Computed values

Formula	Symmetry	System	experiment	Functional	Computed electronic band gap [eV]
wurtzite ZnO	P63mc	-2.25% biaxial strain in the (10-10) plane, other dimensions held	unstrained ZnO (hexagonal, P63mc): band gap = 3.3 eV	DFT-HSE06	2.60
cubic antiperovskite Na3SeH	-	-	-	r2SCANh	4.19
WGeSi	F222	-	-	TM	0.00
Pt8NiPd	No. 83	biaxial ε∥ = -1.6%, (001) plane	-	DFT-HSE06	0.00
YZrTi2P2	No. 107	in the ScZrTi2P2 lattice	-	DFT-HSE06	0.00
NiAs-type IrSn	-	-	-	DFT (LDA)	0.00
alpha-GeSe	No. 62	uniaxial [010] strain of -0.5%	unstrained GeSe (Pnma): band gap = 1.0 eV (single crystal, optical absorption)	rVV10	0.80
AuNi2In	I-4m2	-	-	LAK	0.00
Rb2ZnSnTe4	No. 121	in the Rb2ZnGeTe4 lattice	-	DFT-r2SCAN	1.04
W4Mo3	No. 160	-	-	DFT-r2SCAN	0.00
ordered Rb0.5Li0.5I	No. 71	-	-	DFT-HSE06	4.58
Li6OTe2	No. 225	-	-	DFT-HSE06	1.86
ordered NaMgSb0.5P0.5	No. 129	SL with (m, n) = (2, 2)	-	CAM-B3LYP	4.32
MgRh5	No. 155	+2.4% (0001) biaxial strain, out-of-plane dimension fixed	-	DFT-HSE06	0.00
Ti3GeO8	No. 115	-	-	evGW0@r2SCAN	6.93
Ta4Mo3	No. 166	in the V4Mo3 lattice	-	DFT-HSE06	0.00
AsAt3	No. 148	P = 6 GPa	-	HSE06+D3	1.60
FeB2	Pnma	-	-	DFT-HSE06	1.21
GaS	No. 42	-	GaS (beta polytype, hexagonal, P63/mmc): band gap = 2.59 eV (77 K)	HSE06+D3	2.47
ordered Sn0.5Ge1.5C	No. 156	P = 5 GPa	-	r2SCAN+SOC	0.00
CuSbTe	No. 31	-	-	DFT-HSE06	0.00
SrZrPd2	No. 123	biaxial ε∥ = -0.5%, (001) plane	-	rev-vdW-DF2	0.00
epsilon-InSe	-	biaxial ε∥ = +1.2%, (0001) plane	unstrained InSe (P-6m2): band gap = 1.31 eV (4 K, near-band-edge photoluminescence peak)	r2SCAN+D4	0.58
CaPbC4N4S4	No. 5	-	-	BEEF-vdW	2.82
Rb2Cs2HgP2	No. 166	-	-	TPSS	1.06
ordered HfSn0.5Si0.5O4	No. 35	-	-	revPBE0	5.51
In2AlN3	No. 119	biaxial ε∥ = +1.5%, (001) plane	-	DFT-HSE06	1.53
ZrSSe	No. 11	biaxial ε∥ = -0.75%, (100) plane	ZrSSe (P-3m1): band gap = 1.46 eV (single crystal, n-type, approximate)	DD-r2SCANH	1.35
InAl2P2As	No. 119	-3.6% strain along [110], no Poisson relaxation	-	DFT-HSE06	1.88
SrPbTi2O6	No. 25	-	Pb0.5Sr0.5TiO3 (alloy): optical gap = 3.55 eV (film)	DFT-HSE06	3.44
Ca2FeO3	No. 164	-	-	DFT-HSE06	3.12
Rh3PtAl4	Pmmm	at 1.5 GPa	-	r2SCAN+D3(BJ)+SOC	0.00